| formula | space group | case | observed | functional | remark | cell volume per atom [Å3/atom] |
|---|---|---|---|---|---|---|
| Ti2NbWN2 | P4mm | - | - | LDA | - | 11.9 |
| Hf6Nb2CrIn3 | Cmmm | - | - | PET-OMat-S (machine-learned potential) | - | 20.6 |
| trigonal Al1 In3 N3 Sb1 | #156 | - | - | r2SCAN | - | 18.3 |
| orthorhombic Se4 Sr5 Te1 | #71 | uniaxial strain ∥ [001]: +3.6% | - | PBEsol | - | 31.5 |
| trigonal Na1 P2 Rb1 Zn2 | #164 | - | - | r2SCANh+SOC | - | 22.9 |
| orthorhombic Al1 Cu1 Ni1 | #74 | - | - | EAM (force field) | doubtful: it relaxed to a cell whose proportions differ from the given one's by over 8% | 13.7 |
| rock-salt NbC | - | - | volume 11.16 Å³/atom (diffraction) | LDA | - | 11.0 |
| orthorhombic Ag1 In1 Se1 Te1 | #24 | - | - | PBEsol | - | 30.1 |
| hexagonal Al2 Pt3 Sr1 | #191 | - | volume 18.02 Å³/atom (293 K, diffraction) | r2SCAN | - | 18.2 |
| orthorhombic Ge1 Sc1 | #63 | - | - | PET-OMAD-S (machine-learned potential) | - | 18.5 |
| hexagonal Br6 Ca2 Sr1 | #189 | - | - | PET-MAD-S 1.6 (machine-learned potential) | - | 28.5 |
| hexagonal Hg1 Se1 Sn1 Te1 | #187 | - | - | optB88-vdW | - | 38.6 |
| cubic Cu1 In1 Pd1 Ti1 | #216 | - | - | LAK | - | 16.6 |
| tetragonal Al3 Ge3 Ni4 Ru2 | #139 | - | - | HSE06 | - | 12.3 |
| hexagonal Ca1 Pt4 Y1 Zn2 | #187 | - | - | HSE12s | - | 19.1 |
| trigonal Al3 In3 P2 Sb4 | #156 | - | - | LDA | - | 28.0 |
| tetragonal Ag1 Ba1 Ga3 | #107 | (001)-plane biaxial strain: +2.4% | - | PBEsol | - | 22.7 |
| HgCd3SeTe3 | P3m1 | - | - | r2SCAN | - | 33.7 |
| monoclinic Be2 P3 Pb2 Sb1 | #5 | - | - | PBEsol | - | 22.3 |
| Sc4As3S | Cmmm | - | - | PBEsol | - | 19.1 |
| cubic GeTe | #225 | - | volume 27.16 Å³/atom (diffraction) | SCAN+rVV10 | - | 25.9 |
| tetragonal S5 Ti4 | #87 | - | - | TM | - | 16.0 |
| monoclinic Bi1 Br4 Sb3 Te4 | #8 | - | - | r2SCAN+D3(BJ) | - | 34.6 |
| orthorhombic Ge2 Si1 Sn5 | #35 | (001)-plane biaxial strain: +3% | - | HSE06 | - | 32.5 |